First-principles data

Calculations on tetragonal SRO (I4/mcm) (+2% [001] uniaxial strain, lateral dimensions fixed) with r2SCAN+SOC yield a net magnetic moment μ of 0.41 μB/atom. Experimentally, unstrained SrRuO3 (orthorhombic perovskite, Pnma) has a saturation moment per atom of 0.32 μB (single crystal, magnetization).
Calculations on CsPdCl3 (C2/m) with SevenNet-0 (machine-learned potential) (remark: doubtful: it relaxed to a cell whose proportions differ from the given one's by over 8%; without LO-TO splitting) yield a top zone-centre optical mode of 313 1/cm.